| crystal | space group | system | theory | volume per atom [Å3/atom] | measured |
|---|---|---|---|---|---|
| AlB3N4 | Imm2 | - | PBE+D3(BJ) | 9.8 | - |
| Pr2O3 | P-3m1 | +0.5% uniaxial strain along [0001] | SevenNet-0 (machine-learned potential) | 16.2 | unstrained Pr2O3 (P321): volume 15.40 Å³/atom (diffraction) |
| hexagonal In₂GaAlO₆ (indium gallium aluminum oxide) | P6̄m2 | -1% biaxial strain in the (0001) plane | DFT-PBE | 11.5 | - |
| cubic ZrO₂ | Fm3̄m | at 6 GPa | SevenNet-0 (machine-learned potential) | 11.1 | ZrO2 (Fm-3m) at ambient pressure: volume 11.34 Å³/atom (diffraction) |